DFT results

We ran LDA on CrN in P-6m2 (+1.12% shear strain between [1-100] and [11-20]) and found that its calculated band gap is 0.00 eV.
When monoclinic ordered GeS$_{0.25}$Se$_{0.75}$ in Pm (-2.4% biaxial strain in (001), no Poisson relaxation) is calculated with LDA, the calculated band gap is 0.29 eV. Experiment gives GeS0.25Se0.75 (alloy, Pnma) a band gap of 1.27 eV (nanostructure, diffuse reflectance).
When cubic WNi$_2$Al in Fm$\bar{3}$m (at 16 GPa) is calculated with AM05, the calculated band gap is 0.00 eV.
We ran PBE on monoclinic ordered In$_{0.5}$Ga$_{1.5}$O$_3$ in Cm (at 1.5 GPa) and found that its calculated band gap is 1.93 eV. As measured, In0.5Ga1.5O3 (alloy) has a band gap of 4.55 eV (PLD film).
When SnGe2Si2 in Cm (+1% biaxial strain in the (001) plane) is calculated with HSE06@PBE, the calculated band gap is 0.78 eV.
When tetragonal ordered PbZr$_{0.5}$Ti$_{0.5}$O$_3$ in P4mm is calculated with PBE, the calculated band gap is 2.39 eV.
We ran PBE+D3 on trigonal ordered InSe$_{0.75}$S$_{0.25}$ in P3m1 and found that its calculated band gap is 0.35 eV.
We ran HSE06 on monoclinic Lu$_4$InNbO$_{10}$ in Cc and found that its calculated band gap is 4.49 eV.